DFT results

Q: What does HSE06 give for CaAuBi in No. 36?
A: The average DOS within approximately ±0.4 eV of the Fermi level is 0.105 states/eV per atom.

Q: What does HISS give for a (0001)-oriented surface of Fe6Co in No. 166 (17.0 Å film)?
A: The computed energy band gap is 0.00 eV.

Q: What does PBEsol give for CsLiSnCl6 in No. 149 (remark: doubtful)?
A: The orientationally averaged effective hole mass (harmonic average) is 4.873 m0.

Q: What does HSE06 give for As substituting for P in CoPO4 in Pnma (25% As) (remark: not the ground state)?
A: The computed width of the largest electronic gap close to EF is 2.807 eV, the computed E_LUMO − E_HOMO is 2.807 eV, the M_tot per cell is 16 μ_B and the highest spin moment of any atom is 3.178 μ_B.

Task: estimate the r2SCAN+D3(BJ)-ATM result for a neutral vacancy on the Zr sublattice (VZr) in ZrPd2Si2 in No. 36 (30-atom cell).
Answer: average DOS within approximately ±0.4 eV of the Fermi level 0.403 states/eV per atom

Task: estimate the r2SCAN+D3(BJ) result for MnRuSe2 in No. 115 (remark: doubtful).
Answer: net magnetization 0.52 μB/atom

Q: What does PET-OMat-S (machine-learned potential) give for Ag2HgSiSeTe3 in Cm (remark: without LO-TO splitting)?
A: The highest phonon wavenumber at q = 0 (without LO–TO splitting) is 373 cm-1.

Q: What does r2SCAN give for a (11-20)-oriented surface of Sc2SbSe in No. 187 (7.9 Å film)?
A: The average DOS within approximately ±0.2 eV of the Fermi level is 0.650 states/eV per atom.

Task: estimate the HSE06 result for a (001)-oriented surface of La8PdSn2 in No. 12 (12.9 Å film) (remark: doubtful: it includes the strain energy of another functional's geometry).
Answer: surface energy per unit area 0.84 J/m2

Experiment gives SrCuSeF (P4/nmm) a band gap of 2.8 eV (film, UV-vis-NIR optical transmission).
Task: estimate the N12-SX result for SrCuSeF in No. 129.
Answer: computed energy band gap 2.34 eV

Q: What does LAK give for a neutral vacancy on the Se sublattice (VSe) in Y3SeS2 in No. 164 (24-atom cell, from the pure elements) (remark: doubtful: it includes the strain energy of another functional's geometry)?
A: The E_form is 3.55 eV.

Q: What does HSE12s give for a (001)-oriented surface of ordered Si0.5Sn0.5 in No. 69 (5.5 Å film, hydrogen-capped) (remark: doubtful: this k-mesh is coarse for a metal)?
A: The EA is 3.85 eV.

Task: estimate the SOGGA result for Y6RuRh5 in Cmmm.
Answer: average DOS within approximately ±0.4 eV of the Fermi level 0.425 states/eV per atom

Task: estimate the r2SCAN result for a (10-10)-oriented surface of BaPd2Au in No. 166 (6.7 Å film).
Answer: average DOS within approximately ±0.2 eV of the Fermi level 0.382 states/eV per atom

Q: What does BEEF-vdW give for a (110)-oriented surface of Co2Pt in No. 139 (7.4 Å film)?
A: The net magnetization is 1.33 μB/atom.

Task: estimate the PBEsol result for Zn3HgSe2Te2 in No. 38.
Answer: lattice parameter a 4.236 Å, lattice constant b 8.447 Å, lattice constant c 11.93 Å, calculated density 6.300 g/cm^3, average nearest-neighbor distance 2.536 Å and Zn–neighbour distance averaged over the 4 closest atoms 2.558 Å